DFT results

Within PBEsol, CoSi2 in I4/mmm, tetragonal (pressurized to 4 GPa) is found to have an atomic volume of 11.5 Å³ per atom. Experimentally, CoSi2 (Fm-3m) at ambient pressure has a volume of 12.87 Å³/atom (diffraction).